First-principles data

BEEF-vdW predicts that Mg$_{4}$SnSe$_{2}$Te$_{3}$ (R3m) has a volume of 26.1 Å³ per atom.

DFT-LDA predicts that CsHS (I4mm) has a volume of 29.5 Å³ per atom.

r2SCAN+D3(BJ) gives CdAt$_{2}$ (P4$_{2}$/nmc) a volume of 44.2 Å³ per atom.

r2SCAN+D3(BJ) gives Cs$_{2}$HfCl$_{2}$I$_{4}$ (C2/m) a volume of 39.6 Å³ per atom.

HSE06 hybrid DFT predicts that ZnPtAs (F-43m) has a volume of 17.7 Å³ per atom.

WC predicts that SrMg$_{2}$Ag$_{3}$ (P6/mmm) has a volume of 22.3 Å³ per atom.

GAM gives Cs5AgO2Te (P4/mmm) a volume of 42.8 Å³ per atom.

DFT (PBEsol) predicts that Cs$_{2}$PdS$_{2}$ (Immm) has a volume of 27.9 Å³ per atom.

DFT-LDA predicts that K2MgBrClI2 (Immm) has a volume of 30.7 Å³ per atom.

MACE-MPA-0 (machine-learned potential) predicts that RuCoPbO$_{6}$ (P312) has a volume of 12.8 Å³ per atom.

r2SCAN meta-GGA gives BaSrPb$_{4}$Te$_{6}$ (C2/m) a volume of 37.0 Å³ per atom.

DFT-LDA predicts that ZrGeO4 (I41/a) (-0.8% biaxial strain in the (100) plane) has a volume of 10.2 Å³ per atom. In the lab, unstrained ZrGeO4 (I41/a) shows a volume of 10.41 Å³/atom (diffraction).